DFT results

the study of adsorption in the RPA (on RPBE's orbitals and structures) predicts that a (0001)-oriented Ta2Zr2C3 surface [No. 166] (sites: 2) has an energy of CO on one atom less that at its best other site, in the RPA of 0.78 eV.
r2SCAN predicts that Mn4SiSb2 [I4/mcm] has a largest atomic moment of 3.56 μB, a magnetisation of 0.00 T, a size of the spin polarisation at Fermi level of 0.00 % and a lead of parallel spins over the best other order of -41 meV per magnetic atom.
r²SCAN+rVV10 gives a (001)-oriented Bi15GdTe16Se16 surface [No. 1] a surface energy of 0.39 J/m².
r2SCAN gives MgLaNF2 [No. 123] a shear modulus of 76 GPa and a Young's modulus of 188 GPa.
PBE0 predicts that La2HfSi2O8F2 [P-1] has a magnetic moment of 0.00 μB per atom.
r2SCAN gives the (111) surface of Fe3ZnC [Pm-3m] a surface energy of 2.12 J/m².
r2SCAN predicts that W2Zr5Ba8O24 [No. 65] has a volume of 15.0 Å³ per atom.
r2SCAN predicts that alpha-quartz SiO2 has a calculated band gap of 6.60 eV. Experiment gives it a band gap of 9.0 eV (quartz, approximate).
r2SCAN gives Co2FeSi [F-43m] a formation energy of -0.19 eV per atom. Measurements on Co2FeSi (Fm-3m) find a formation enthalpy of -154 kJ/mol (powder, 298 K, high-temperature direct synthesis calorimetry).
r2SCAN gives HfGdKO4 [No. 113] (remark: the magnetic order is undecided) a largest atomic moment of 6.82 μB, a magnetisation of 0.00 T and a lead of parallel spins over the best other order of -2 meV per magnetic atom.
r2SCAN gives CdMgYKSe2S2 [No. 160] a volume of 26.8 Å³ per atom.
r2SCAN predicts that TiZr2Hf2RbN6 [No. 164] has a bulk modulus of 184 GPa.
r²SCAN+rVV10 gives KY2SbTe2 [P-3m1] a bulk modulus of 40 GPa.
r2SCAN predicts that Mn3Rh4PdAgIn3 [P4/nmm] has a volume of 15.9 Å³ per atom.
r2SCAN predicts that RbTlCa2Re2O10 [P4/nmm] has a magnetic moment of 0.00 μB per atom.
r2SCAN gives MnLi2Te2 [No. 164] a density of 4.58 g/cm³, an energy above competing phases of 82 meV/atom and a cohesive energy of 3.06 eV/atom.
r2SCAN gives BeAl4SbAs3Te [Cm] a volume of 24.1 Å³ per atom.
r2SCAN gives Zn6Pd38As [No. 38] a volume of 14.9 Å³ per atom.
r2SCAN gives Sn4PbCa3O12 [No. 6] a formation energy of -2.26 eV per atom.
r2SCAN predicts that a (116)-oriented Ga2MgNd surface [No. 141] has a surface energy of 1.00 J/m².
r2SCAN predicts that the (10-10) surface of Y4Ni17Ru3 [P-62m] has a surface energy of 2.08 J/m².
r2SCAN predicts that ZrPtO4 [No. 113] has a shear modulus of 81 GPa and a Young's modulus of 218 GPa.
r2SCAN gives CdHgMg2S4 [No. 121] a density-of-states mass of the electrons of 0.22 mₑ, a density-of-states mass of the holes of 2.05 mₑ, an electrons' least distance to the next band, among the states near their edge of 2.12 eV, an electron mass in the lightest direction of 0.22 mₑ, an electron mass in the heaviest direction of 0.25 mₑ and a distance from the electrons' edge to the other spin's of 0.00 eV.
r²SCAN, against HSE06's band edges gives a Li substitutional on Mg in Mg2NBr [No. 33] a defect's acceptor level, above the valence-band top of 1.71 eV and a defect's deepest level, from the nearer band edge of 1.46 eV.
r²SCAN with independent particles and HSE06's gap, where absorption reaches 1 per μm gives YLaO3 [No. 148] (gap: HSE06, wavelength: 589, thickness: 500) a photon energy at which absorption reaches 1 per μm of 4.85 eV.
r2SCAN gives CaTe2O7 [No. 152] a magnetic moment of 0.00 μB per atom.
r2SCAN predicts that Pt6Ru3Ti7N3 [No. 221] has a bulk modulus of 258 GPa.
r2SCAN predicts that the (211) surface of MgCr3N4 [Pm-3m] has a surface energy of 2.29 J/m².
r²SCAN+rVV10 predicts that a (2-1-12)-oriented Zr2Sc7N6 surface [No. 162] has a surface energy of 1.63 J/m².
r²SCAN+rVV10 gives a (210)-oriented BiLiTeO6 surface [No. 102] (remark: from the mean of two faces 0.4 eV apart) a semilocal ionisation energy of 7.04 eV and a semilocal electron affinity of 6.37 eV.
r2SCAN gives TaHf5C6 [No. 12] a formation energy of -1.05 eV per atom.
band alignment in G0W0 (on r²SCAN's bands) predicts that a (100)-oriented VGaZn2Li4S8 surface [No. 5] (remark: about 0.5 eV less on a face of like energy) has an ionisation energy by G0W0 at the most stable face of 7.75 eV and an electron affinity by G0W0 of 5.35 eV.